According to HSEsol, ZrPtPdZn (Imm2, no. 44) (on the lattice of ZrPtNiZn) has a density of states within about 0.2 eV of the Fermi energy of 0.451 states/eV per atom and an average band velocity magnitude at EF of 6.114 10⁵ m/s.
At the LDA level, La6Al2NO (Fm-3m, no. 225) shows an E_form of -1.2 eV atom⁻¹.
At the r2SCAN+SOC level, GeS2 (germanium disulfide) (P21, no. 4) shows a V/N of 25 Å³/atom. Experiment gives GeS2 (I-42d) a volume of 22.88 Å³/atom (diffraction).
According to HSE06, CdHg2MgTe4 (I-4) has a calculated direct band gap of 1.153 eV.
At the SOGGA11 level, InAl4N2Sb3 (R3m) shows an E_form of 0.0 eV atom⁻¹.
According to r²SCAN, β-copper aluminum oxide has an average electron effective mass of 0.55 m_e.
At the HSEsol level, Y2ScAg (P4mm, no. 99) (on the lattice of Y2ScZn) shows a density of states within about 0.2 eV of the Fermi energy of 1.185 states/eV per atom and an average band velocity magnitude at EF of 2.730 10⁵ m/s.
At the MACE-MPA-0 (machine-learned potential) level, NbIrRhPt (Pmmm, no. 47) shows a lowest Γ-point phonon frequency excluding acoustic modes (imaginary reported as negative) of 117.0 1/cm.
According to LDA, WC-type niobium nitride (-2% uniaxial strain along [11-20]) has a V/N of 10 Å³/atom. As measured, unstrained NbN (P-6m2) has a volume of 10.44 Å³/atom (diffraction).
At the r²SCAN level, AlSiP (R3m, no. 160) shows an E_form of -0.4 eV atom⁻¹.
At the WC level, AgMnInTe3 (P1, no. 1) (-1.5% biaxial strain in the (100) plane) shows a magnetic moment of 0.0 μB/atom.
According to r²SCAN, Li2SnGeSe3S (Cm, no. 8) (+1.6% biaxial strain in the (100) plane) (remark: without LO-TO splitting) has a highest optical phonon frequency at Γ of 348 1/cm.
At the r2SCAN0 level, Ga5As4Sb (I-4m2, no. 119) shows a V/N of 24 Å³/atom.
According to r²SCAN, TiW2Ru5Al2 (P4/mmm, no. 123) has a volumetric mass density of 11.49 g/cm3, a ⟨dNN⟩ of 2.600 Å, a lattice parameter a of 3.005 Å, a c-axis lattice parameter of 15.60 Å and an average of the 14 shortest interatomic distances from the W site of 2.850 Å.
At the r²SCAN level, LiRhO2 (R3m, no. 160) shows a V/N of 10 Å³/atom.
According to PBEsol, CuHg2InS4 (Cm, no. 8) has a B0 of 64 GPa.
According to MS-PBEl, OsGa (Pm-3m, no. 221) has a density of states within about 0.2 eV of the Fermi energy of 0.704 states/eV per atom and an average band velocity magnitude at EF of 6.487 10⁵ m/s.
At the r2SCAN+D4 level, RbHgBiBr3Cl3 (P1, no. 1) (remark: doubtful: it includes the strain energy of another functional's geometry) shows an E_form of -1.3 eV atom⁻¹.
At the PET-OMat-S (machine-learned potential) level, AuIn3As2Te2 (P-4m2, no. 115) (on the lattice of AgIn3As2Te2) shows a lowest Γ-point phonon frequency excluding acoustic modes (imaginary reported as negative) of 23.86 1/cm.
At the HSE06 level, MgB2SeS3 (Cm, no. 8) (+0.75% biaxial strain in the (100) plane) shows a lowest Γ-point phonon frequency excluding acoustic modes (imaginary reported as negative) of 93.01 1/cm.
At the r²SCAN level, Al2TeS2 (Cc) shows a calculated energy gap of 1.7 eV.
According to r²SCAN, CaLaCu2As2 (P-3m1, no. 164) (on the lattice of CaLaPd2As2) has a density of states within about 0.2 eV of the Fermi energy of 0.315 states/eV per atom.
According to PBEsol, AgCu4Sn (F-43m, no. 216) has an E_form of 0.0 eV atom⁻¹.
At the r2SCAN+SOC level, GePb10C (P3m1) shows a V/N of 36 Å³/atom.
At the LDA level, ScNi2P2 (I4/mmm, no. 139) shows a density of states within about 0.2 eV of the Fermi energy of 0.308 states/eV per atom.
According to PBEsol0, ZrO2 (P42/nmc) has a calculated energy gap of 6.4 eV. When ZrO2 (P42/nmc) is measured, the band gap is 5.78 eV (tetragonal, direct).
At the HSE12 level, La2Ge2Se (R-3m, no. 166) shows a V/N of 26 Å³/atom.
At the LDA level, NaIrS2 (R-3m, no. 166) shows a V/N of 17 Å³/atom.
According to r²SCAN, fcc copper (+1% uniaxial strain along [001]) has a ρ0λ within the basal plane of 6.583 10⁻¹⁶ Ω m², a ρ0λ along c of 6.557 10⁻¹⁶ Ω m², an E(ε) − E(0) of 0.146 meV per atom and an axial stress under uniaxial loading (tensile positive) of 0.632 GPa.
At the PET-OMat-S (machine-learned potential) level, TaNi5 (Cmmm) shows a lowest Γ-point phonon frequency excluding acoustic modes (imaginary reported as negative) of 146.9 1/cm.
According to rMS-RPBEl, CaMg2Pt2 (I4/mmm) has a V/N of 21 Å³/atom.
According to vdW-DF-cx, Ga2B2N2SbAs (Cm, no. 8) has a V/N of 14 Å³/atom.